r2SCAN+rVV10 gives WHf4Se6Te4 (P3m1) a density of states N(E) averaged over approximately EF ± 0.4 eV of 0.273 states/eV per atom.

DFT-HSE06 gives Au2Ga2S3Te (C2) a theoretical Eg^dir of 1.617 eV and an orientationally averaged effective hole mass (harmonic average) of 0.447 m_e.

GW (G0W0@HSE06) gives rhombohedral perovskite AlBiO3 ((10-10) plane strained biaxially by +2%, remaining dimensions unchanged) (remark: doubtful: the step to a band edge, which was taken from another method's bands, may not hold here) a theoretical band gap Eg of 4.34 eV.

DFT-r2SCAN predicts that Mg4Pt3Zn (P4/mmm) has a cell volume per atom of 15.8 Å³ per atom.

MACE-MPA-0 (machine-learned potential) gives PbAlNi (F-43m) a longitudinal wave velocity of the polycrystalline aggregate of 3.655 km/s, a speed of sound (shear waves, polycrystal) of 1.897 km/s and a Debye characteristic temperature from elastic data of 236.1 K.

DD-r2SCANH predicts that CdI3 (C2) ((100) plane strained biaxially by +2.4%, remaining dimensions unchanged) has a theoretical Eg^dir of 3.658 eV and a median optical excitation energy of 7.437 eV.

rVV10 gives CdAsI (P21/m) (+3% isotropic strain within the (001) plane) a cell length a of 4.662 Å, a unit-cell edge length b of 4.283 Å, a unit-cell parameter c of 10.91 Å, a crystallographic density Dx of 4.904 g/cc, an average nearest-neighbour interatomic distance of 2.719 Å and a distance from cadmium to the closest atom in its first coordination shell of 2.709 Å.

When CoFe (Pm-3m) is measured, the volume is 11.66 Å³/atom (diffraction). DFT-HSE06 predicts that CoFe (P-3m1) has a cell volume per atom of 11.8 Å³ per atom.